| compound | space group | case | method | remark | result | experimental value |
|---|---|---|---|---|---|---|
| 3R-GaSe | - | - | PBE+D3(BJ) | - | enthalpy of formation -0.56 eV atom⁻¹ | GaSe (phase not stated): formation enthalpy = -161.2 kJ/mol |
| GeSi15 | Amm2 | B substituting for Si (site 4 of 8), 1 in 30 | PET-OMat-S (machine-learned potential) | - | ΔE_sub 0.58 eV | - |
| O12 Se4 Sn1 Ti1 | P1̄ | - | DFT (PBE) | - | electron effective mass m* 2.36 m_e | - |
| Al1 B2 Ba1 O7 Sc1 | R3 | - | DFT (PBEsol) | - | ρ_calc 2.965 g/cc; ⟨d_NN⟩ 1.580 Å; cell parameter a 5.114 Å; cell parameter along the c axis 25.44 Å; mean interatomic distance between aluminum and its 4 nearest neighbouring atoms 1.755 Å; mean interatomic distance between scandium and its 4 nearest neighbouring atoms 1.965 Å | - |
| CuAu-type CuInSe₂ | - | - | PET-MAD-S 1.6 (machine-learned potential) | - | elastic tensor component C44 30.23 GPa; Poisson's ratio (Hill) 0.339; polycrystalline longitudinal elastic wave velocity v_l 3.916 km s⁻¹; shear sound speed (polycrystalline) 1.933 km s⁻¹; Debye temperature from elastic constants 222.2 K | CuInSe2 (I-42d): Poisson's ratio = 0.35 (polycrystal, 295 K, from pulse-echo speeds of sound), transverse speed of sound = 1.982 km/s (polycrystal, 295 K, ultrasonic pulse-echo), Debye temperature = 222 K (limit T to 0 K); CuInSe2 (diamond-like, I-42d): longitudinal speed of sound = 3.77 km/s (literature experiment) |
| Be3 Cd2 Mg3 S8 | Cmm2 | - | r2SCAN meta-GGA | - | ρ_calc 3.037 g/cc; ⟨d_NN⟩ 2.289 Å; cell parameter a 7.585 Å; lattice constant b 7.616 Å; cell parameter along the c axis 11.00 Å; mean interatomic distance between beryllium and its 4 nearest neighbouring atoms 2.181 Å | - |
| C | - | two-dimensional crystal | r2SCAN meta-GGA | - | calculated width of the largest electronic gap close to E_F 0.503 eV; calculated HOMO-LUMO energy gap ΔE_HL 0.000 eV | - |
| Mn1 N1 Nb1 | I4₁md | - | DFT (PBE) | - | net spin moment 0.58 μ_B/atom | - |
| ordered Ta₀.₅Nb₀.₅P | Cm | silicon substituting for phosphorus (site 3 of 6), site fraction 1/18 | DFT (PBEsol) | - | electronic DOS in a window of about ±0.4 eV centered on the Fermi energy 0.293 states/eV per atom | - |
| WMoSe4 | Pmmn | sheet, 2 layers | rev-vdW-DF2 | - | electron affinity 4.07 eV | - |
| PtPBr | P3m1 | sheet, 2 layers | PBE+D3(BJ) | doubtful | electron affinity 4.61 eV | - |
| ordered Sc₀.₈Al₀.₂N | C2/m | - | DFT (PBE) | doubtful: it includes the strain energy of another functional's geometry | enthalpy of formation -1.79 eV atom⁻¹ | - |